Benchmark for Yb2IrGe2 (C2/m)

Volume: calculated: r2SCAN 20.59 Å³/atom | experiment: 19.61 Å³/atom (diffraction)